DFT results

crystal & space group & system & method & remark & result & expt. \\
\hline
Ni$_{2}$Sr$_{3}$O$_{6}$ & R-3c & temperature: 300 & Boltzmann equation in r2SCAN+U & - & r2SCAN+U average phonon linewidth-to-frequency ratio at 300 K 2.5 %; proportion of κ$_{lat}$ due to intermode phonon tunnelling at 300 K (Boltzmann transport, r²SCAN+U) 8.16 % & - \\
Ta$_{4}$HfAs$_{5}$ & R3m & - & Meep, on r2SCAN & - & image contrast of the mask's dense lines 94.4 %; mask-induced best-focus difference between two pitches 5.2 nm & - \\
CaSc3O4 & R-3m & - & DFT-r2SCAN & - & magnetic moment per atom 0.00 μB/atom & - \\
Ge$_{11}$S$_{14}$ & Amm2 & - & an independent-particle absorption spectrum (r2SCAN+D4, shifted to HSE06's gap) & - & calculated absorption onset relative to the band gap 0.16 eV; Δn(589 nm) 0.114; real part of the complex refractive index at 589 nm 2.58 & - \\
WFeSi & F-43m & (111) surface, no spin & DFT-r2SCAN & may be polar & E$_{surf}$ 2.96 J/m^2 & - \\
Al$_{2}$ZnSiN$_{4}$ & Pmc2$_{1}$ & - & DFT-r2SCAN & - & electronic part of the relative permittivity at the r²SCAN level 4.54 & - \\
TiO2 & C2 & - & DFT-r2SCAN & - & G 49.8 GPa; Young's modulus (Y) 132 GPa & TiO2 (P42/mnm): Young's modulus 285.1 GPa (Hill average of measured elastic constants); TiO2 (rutile, P42/mnm): shear modulus 113.1 GPa \\
Y2FeCo3Si4 & C222 & - & DFT-r2SCAN & - & bulk resistivity at room temperature 13.6 micro-ohm cm & - \\
Cu$_{3}$LaPb$_{2}$O$_{7}$ & Pmmm & gap: HSE06 & Meep, on r2SCAN & - & mask-induced best-focus difference between two pitches 6.0 nm; image contrast of the mask's dense lines 98.9 % & - \\
HfGeS$_{4}$ & Pnma & - & HSEsol & - & high-frequency dielectric constant 5.10; lowest zone-centre optical mode frequency 22 cm-1; highest zone-centre phonon wavenumber with the longitudinal-optical (LO) correction 458 cm-1 & - \\
AlY$_{2}$TeSeBr$_{3}$Cl$_{2}$ & Pcc2 & - & DFT-r2SCAN & - & E$_{form}$ -1.89 eV atom⁻¹ & - \\
AgNiCoO4 & P2/c & - & DFT-HSE06 & - & calculated smallest valence-to-conduction band separation at the same k-point 1.99 eV & - \\
Ti$_{5}$C$_{4}$H & C2/m & - & DFT-r2SCAN & - & E$_{form}$ -0.95 eV atom⁻¹ & - \\
PtFeSb$_{6}$ & C2/m & - & DFT-r2SCAN & - & G 63 GPa; Young's modulus (Y) 154 GPa & - \\
AlGa$_{2}$Mg$_{6}$LiTe$_{9}$ & Cm & - & r2SCAN+rVV10 & - & E$_{form}$ -0.83 eV atom⁻¹ & - \\
TiGeF6 & Cc & - & DFT-r2SCAN & - & E$_{form}$ -3.09 eV atom⁻¹ & - \\